{"compound": "HfMo3S4Te2Se2", "space_group": "Cm", "method": "HSE", "remark": "doubtful: it includes the strain energy of another functional's geometry", "formation energy [eV per atom]": -0.79}
{"compound": "Ag3AsO4", "space_group": "R3c", "system": "S substituting for O (1-fold site), 1 in 16", "lab value": "Ag3AsO4 (P-43n): optical gap 1.55 eV (from a Tauc plot for direct transitions, at an unstated temperature, by diffuse reflectance, on a powder)", "method": "HSE", "calculated widest gap near the Fermi level [eV]": 1.591, "calculated gap between filled and empty levels [eV]": 1.591}
{"compound": "ZrTi3V2Si6", "space_group": "#6", "system": "neutral antisite Si on the Ti sublattice (next to 8 Si and 4 Ti), 24-atom simulation cell", "method": "r²SCAN+SOC", "density of states within about 0.4 eV of the Fermi level [states/eV per atom]": 0.611}
{"compound": "ScWCr4", "space_group": "#216", "system": "neutral antisite Sc on the Cr sublattice, 24-atom simulation cell", "method": "LDA", "density of states within about 0.4 eV of the Fermi level [states/eV per atom]": 0.687}
{"compound": "WMn2", "space_group": "P63/mmc", "system": "Mg substituting for Mn (site 1 of 2), 1 in 24", "method": "r²SCAN+SOC", "density of states within about 0.4 eV of the Fermi level [states/eV per atom]": 1.190}
{"compound": "(100) RhPd3 surface", "space_group": "#139", "system": "5.8-Å-thick slab", "method": "LDA", "net magnetic moment [μB per atom]": 0.04}
{"compound": "In2Si2O7", "space_group": "C2/m", "system": "Sb substituting for In, 1 in 10", "method": "r²SCAN+SOC", "substitution energy [eV]": 2.16}
{"compound": "β-selenious anhydride", "method": "HSE", "calculated widest gap near the Fermi level [eV]": 5.227, "calculated gap between filled and empty levels [eV]": 5.227}